DFT results

In4PAs2Sb (Aem2) by GGA-PBE -> average volume per atom 30 Å^3/atom
CsBiF6 (R-3) by PET-OMat-S (machine-learned potential) -> average volume per atom 21 Å^3/atom; vs lab value: volume = 18.78 Å³/atom (diffraction)
GaAlPSb (P3m1) by PET-MAD-S 1.6 (machine-learned potential) -> c44 29.18 GPa
Sr2MnMoO6 (Fm-3m), P = 4.5 GPa by vdW-DF-cx (remark: doubtful) -> net magnetization 0.1 μB per atom
InGa2AlO6 (Cm) by GGA-PBEsol (remark: doubtful: it includes the strain energy of another functional's geometry) -> enthalpy of formation -2.1 eV/atom
ordered Hf0.75Ti0.25O2 (C222), +1% (001) biaxial strain by GGA-PBE -> computed minimum vertical band gap 3.019 eV
A15 Nb3Al (Pm-3n) by PET-MAD-S 1.6 (machine-learned potential) -> average volume per atom 18 Å^3/atom
Mg2CdWTe6 (Pmmn) by PET-OMAD-S (machine-learned potential) -> average volume per atom 32 Å^3/atom
Rb2Cs2PI (R-3m) by GGA-PBE -> average volume per atom 56 Å^3/atom
CSiO4 (F-43m) by PBE0 -> computed minimum vertical band gap 8.327 eV
KCaCO3F (P-6m2), -2% (0001) biaxial strain by r²SCAN -> strain perpendicular to the (0001) plane 0.979 %
Pb3Si3P8 (P-6) by LDA (remark: doubtful: it includes the strain energy of another functional's geometry) -> enthalpy of formation 0.3 eV/atom
Ni4AuCuSn2 (Amm2) by GGA-PBE -> DOS within ~0.2 eV of E_F 0.585 states/eV per atom
Al7PAs6 (Imm2), -1% (001) biaxial strain by PET-OMat-S (machine-learned potential) -> energy relative to the unstrained structure 1.595 meV per atom, mean in-plane stress σ_∥ (positive = tensile) -1.118 GPa
tausonite (SrTiO3), -2% (111) biaxial strain by GGA-PBEsol -> energy relative to the unstrained structure 11.90 meV per atom, mean in-plane stress σ_∥ (positive = tensile) -7.979 GPa
CuCdSn2O6 (R3) by MACE-MPA-0 (machine-learned potential) -> average volume per atom 13 Å^3/atom
KSe (P-62m), at the lattice parameters of KTe by HSE06@PBE -> computed electronic band gap 1.8 eV
sulvanite-type Cu3TaS4 (P-43m) by GGA-PBE -> average volume per atom 21 Å^3/atom
Cd2ZnS3 (Imm2) by LDA -> computed electronic band gap 1.0 eV
Mn3Ir (P63/mmc), under uniaxial strain of -0.75% in the [1-100] direction by optB88-vdW -> computed electronic band gap 0.0 eV; vs lab value: unstrained Mn3Ir (L12 (AuCu3 type), Pm-3m): band gap = 0 eV (metallic, no gap)
NbMo (Cmmm), -3% (001) biaxial strain by GGA-PBEsol -> DOS within ~0.2 eV of E_F 0.589 states/eV per atom, mean Fermi velocity ⟨v_F⟩ 7.887 10⁵ m/s, energy relative to the unstrained structure 32.72 meV per atom, mean in-plane stress σ_∥ (positive = tensile) -11.06 GPa
GeBi2Sb2Te7 (P-3m1) by HSE (remark: doubtful: the step to a band edge, which was taken from another method's bands, may not hold here) -> computed minimum vertical band gap 0.492 eV
TiSn3O8 (Immm), under uniaxial strain of -4.5% in the [100] direction by GGA-PBE -> computed electronic band gap 2.0 eV
Hg5Se4Te (I-4m2) by PET-OMat-S+D3(BJ) (machine-learned potential) -> bulk modulus B 46 GPa
B4N3P (Pmm2) by PBE+D3(BJ) -> length of lattice vector a 2.671 angstrom, b-axis lattice constant 6.677 angstrom, lattice constant c 4.725 angstrom, theoretical density 2.291 g cm⁻³, mean nearest-neighbour (NN) spacing 1.513 angstrom
Y3Si6N11 (P4bm), +3% (001) biaxial strain by GGA-PBEsol -> directional harmonic mean hole mass ⟨1/m_h*⟩⁻¹ 1.986 m0, energy relative to the unstrained structure 23.14 meV per atom, mean in-plane stress σ_∥ (positive = tensile) 10.15 GPa
Li2ThN2 (P-3), P = 9 GPa by MACE-MPA-0 (machine-learned potential) (remark: doubtful) -> average volume per atom 12 Å^3/atom; vs lab value: Li2ThN2 (P-3) at ambient pressure: volume = 13.11 Å³/atom (diffraction)
In3GaTe2Se2 (P3m1), under uniaxial strain of +0.8% in the [11-20] direction by PBE+D3(BJ) -> length of lattice vector a 4.121 angstrom, lattice constant c 16.89 angstrom, theoretical density 5.503 g cm⁻³, mean nearest-neighbour (NN) spacing 2.709 angstrom, minimum distance from Se to its nearest neighbors 2.584 angstrom, distance from Se to its farthest first-shell neighbor 2.684 angstrom
GaAlS3 (Cm) by HSE06@PBE -> computed electronic band gap 2.2 eV
VSnS2Se2 (P3m1), -1% (0001) biaxial strain by PBE+D3(BJ) -> net magnetization 0.2 μB per atom
Ga3TeSe2 (Cm), -2.4% biaxial strain in the (001) plane by LDA -> computed electronic band gap 0.3 eV
LiAsF6 (R-3) by GW (G₀W₀@PBE) -> computed electronic band gap 10.0 eV